First-principles data

compound & symmetry & case & functional & remark & result & measured \\
\hline
β-Mg3As2 & P-3m1 & - & r2SCAN & - & density 3.506 g cm⁻³; average nearest-neighbour interatomic distance 2.660 angstrom; unit-cell edge length a 4.256 angstrom; unit-cell edge length c 6.727 angstrom; avg. NN distance at the As site (7 neighbors) 2.755 angstrom & a = 4.26, c = 6.738 Å (hexagonal high-temperature modification); Mg3As2 (phase not stated): density = 3.148 g/cm³ (298 K, cubic) \\
cubic lead zirconate & Pm$\bar{3}$m & - & PBE & doubtful & density 7.893 g cm⁻³ & density = 7.9826 g/cm³ (cubic perovskite, 520 K, X-ray density from lattice constant) \\
rock salt hafnium nitride & - & biaxially strained by -3% in the (001) plane & r2SCAN & - & density 14.63 g cm⁻³; average nearest-neighbour interatomic distance 2.188 angstrom; shortest Hf nearest-neighbour distance 2.188 angstrom; longest Hf–neighbour distance in the first coordination sphere 2.282 angstrom; lattice strain Δd/d$_0$ of the (001) planes 1.191 % & unstrained HfN (Fm-3m): density = 13.8 g/cm³ \\
LaAl6 & Pm-3m & - & r2SCAN & - & density 2.283 g cm⁻³; average nearest-neighbour interatomic distance 2.675 angstrom; unit-cell edge length a 6.026 angstrom; avg. NN distance at the Al site (5 neighbors) 2.537 angstrom & - \\
In$_5$AlAs$_6$ & P3m1 & - & PBE & - & density 5.093 g cm⁻³; average nearest-neighbour interatomic distance 2.625 angstrom; unit-cell edge length a 4.311 angstrom; unit-cell edge length c 21.29 angstrom; average distance from the As site to its first coordination shell 2.646 angstrom & - \\
alpha-Sr$_2$VO$_4$ & - & - & r2SCAN & - & density 5.241 g cm⁻³; average nearest-neighbour interatomic distance 2.100 angstrom; unit-cell edge length a 3.804 angstrom; unit-cell edge length c 12.71 angstrom; avg. NN distance at the V site (6 neighbors) 1.935 angstrom & a = 3.827, c = 12.548 Å (powder, 20 K, high-resolution synchrotron XRD) \\
CaCdAsCl & Pmm2 & under an applied pressure of 1 GPa & r2SCAN & - & density 4.454 g cm⁻³; average nearest-neighbour interatomic distance 2.649 angstrom; avg. NN distance at the Cl site (4 neighbors) 2.793 angstrom & - \\
Pt$_2$GaAl$_2$ & P3m1 & - & PBEsol & - & density 10.71 g cm⁻³; average nearest-neighbour interatomic distance 2.517 angstrom; unit-cell edge length a 4.210 angstrom; unit-cell edge length c 5.192 angstrom; avg. NN distance at the Pt site (11 neighbors) 2.697 angstrom & - \\
ordered PtGe$_{0.5}$Si$_{0.5}$ & P4/mmm & - & PBE & - & density 12.87 g cm⁻³; average nearest-neighbour interatomic distance 2.666 angstrom; avg. NN distance at the Pt site (13 neighbors) 2.849 angstrom & - \\
Ba3Ru2O7 & I4/mmm & - & PBE & - & density 6.809 g cm⁻³; average nearest-neighbour interatomic distance 2.214 angstrom; unit-cell edge length a 4.068 angstrom; unit-cell edge length c 21.40 angstrom; average distance from the Ba site to its first coordination shell 2.840 angstrom & - \\
WIrO$_4$ & P$\bar{6}$m2 & - & PBE+D3(BJ) & - & density 10.23 g cm⁻³; average nearest-neighbour interatomic distance 2.074 angstrom; unit-cell edge length a 2.885 angstrom; unit-cell edge length c 9.909 angstrom; avg. NN distance at the Ir site (6 neighbors) 2.080 angstrom & - \\
BaSrHfPbO$_6$ & F$\bar{4}$3m & - & PBE & - & density 7.702 g cm⁻³; average nearest-neighbour interatomic distance 2.267 angstrom; unit-cell edge length a 8.478 angstrom; avg. NN distance at the Pb site (6 neighbors) 2.166 angstrom & - \\